Computed values

Formula  Space group  System  experiment  Method  Remark  Result
rhombohedral Li₂NiMn₃O₈  R3̄m, #166  -  LiNi0.5Mn1.5O4 (cation-ordered cubic spinel, P4332): saturation moment per atom 0.4571 μB (powder, 2 K, VSM magnetization isotherm)  GGA-PBE  not the ground state; doubtful  magnetic moment per atom 0.8 μ_B/atom
orthorhombic ordered Mg₀.₅Zn₀.₅O  Cmmm, #65  biaxially strained by +0.8% in the (001) plane  -  rigid-ion Morse (force field)  without LO-TO splitting  highest phonon wavenumber at q = 0 (without LO–TO splitting) 701 cm-1
monoclinic La₄AgAuCu₂Se₈  P2, #3  uniaxial strain ε = +1.5% along [010]  -  GGA-PBEsol  -  average volume per atom 24 Å3/atom
VPtS2Se2  C2/m  -  -  DFT-LDA  -  magnetic moment per atom 0.2 μ_B/atom
tetragonal PtCo₂NiSi₈  P4/mmm, #123  external pressure of 4 GPa  -  LAK  -  average volume per atom 13 Å3/atom
orthorhombic TiWO₅  Pmn2₁, #31  biaxially strained by +0.75% in the (100) plane  -  PET-OMat-S (machine-learned potential)  -  ΔE vs. the undeformed cell 1.368 meV/atom; ⟨σ∥⟩ (tension positive) 2.023 GPa
hexagonal ordered Cd₀.₅Zn₀.₅S  P6̄m2, #187  -  -  vdW-DF-cx  -  theoretical VBM–CBM gap 0.2 eV
Sn5SeTe4  C2/m  -  -  PET-OMat-S (machine-learned potential)  -  lowest optical phonon frequency at Γ (imaginary shown as negative) -34.60 cm-1